Computed values

Sn3SSe5 (space group P3m1, trigonal) by DFT (r2SCAN) (remark: doubtful: it includes the strain energy of another functional's geometry) → formation energy -0.43 eV per atom
filled skutterudite LaFe4As12 (space group Im-3, cubic) by DFT (PBE) (remark: doubtful) → DOS within ~0.4 eV of EF 0.342 states/eV per atom, spin polarization ratio near the Fermi energy -24.32 %
ScZnInO4 (space group R3m, rhombohedral), (11-20) plane strained biaxially by +2.25%, remaining dimensions unchanged by DFT (r2SCAN) → mean nearest-neighbour distance 2.064 Å, min. Sc–1NN distance 1.990 Å, first-shell Sc bond distance (max.) 2.171 Å
CuInSn (space group P3m1), on the lattice of AgInSn by DFT (PBE) → DOS within ~0.2 eV of EF 0.482 states/eV per atom, ⟨vF⟩ 9.205 10⁵ m/s
LaBiAl2O6 (space group P4/mmm, tetragonal) by MACE-MPA-0 (machine-learned potential) → arithmetic mean of the Voigt and Reuss shear moduli 113.7 GPa, Hill Young's modulus EH 286.1 GPa, elastic stiffness coefficient c11 316.0 GPa, elastic stiffness coefficient c12 137.0 GPa, elastic stiffness coefficient c13 137.7 GPa, elastic stiffness coefficient c33 316.4 GPa
α-beryllium iodide by PBE0@PBE → computed direct band gap 5.759 eV
PdNi3 (space group Cmmm, orthorhombic) by PW91 (remark: without LO-TO splitting) → highest optical phonon frequency at Γ 271 1/cm
W3MoGeSi7 (space group I4mm, tetragonal), biaxial ε∥ = -1.5%, (110) plane by SevenNet-0 (machine-learned potential) → atomic volume 13.7 A^3/atom
Na6AsPS4Se4 (space group P1), +1% biaxial strain in the (001) plane by PBE+D3(BJ) → computed band gap 1.04 eV
Pb8Se7Te (space group C2/m, monoclinic), biaxial ε∥ = -2%, (100) plane by DFT (r2SCAN) → lattice parameter a 15.49 Å, b-axis lattice constant 8.622 Å, unit cell dimension c 7.473 Å, crystal density 8.214 g/cc, mean nearest-neighbour distance 3.072 Å, min. Te–1NN distance 3.176 Å
silver gallium oxide (space group P3m1, trigonal) by DFT (LDA) → lowest q = 0 optical phonon frequency ν_opt (minus sign if imaginary) 16.94 1/cm
Ti2ZrNbSi4 (space group Pm) by PET-OMat-S (machine-learned potential) (remark: without LO-TO splitting) → highest optical phonon frequency at Γ 430 1/cm
beta1-PdZn by optB88-vdW → computed band gap 0.00 eV
hcp copper by DFT (PBE) → atomic volume 12.0 A^3/atom [experiment: Cu (Fm-3m): volume = 11.81 Å³/atom (diffraction)]
FePdAgIn (space group F-43m, cubic), 2 GPa by DFT (PBEsol) → magnetization M 0.79 μB/atom
1T-tin diselenide by PBE+D3(BJ) → incompressibility 35 GPa